Calculated properties

| compound | symmetry | functional | remark | highest Γ-point phonon frequency [1/cm] | experimental value |
|---|---|---|---|---|---|
| SrCl2·2H2O | C2/c | r²SCAN+rVV10 | without LO-TO splitting | 3565 | - |
| keatite SiO2 | - | r2SCAN | without LO-TO splitting | 1244 | SiO2 (P42/mnm): highest zone-centre phonon 966.2 cm⁻¹ (Raman) |
| SnMgCa | P4/nmm | r2SCAN | without LO-TO splitting | 264 | - |
| Cu2CdGeTe4 | I-42m | r²SCAN+rVV10 | without LO-TO splitting | 227 | - |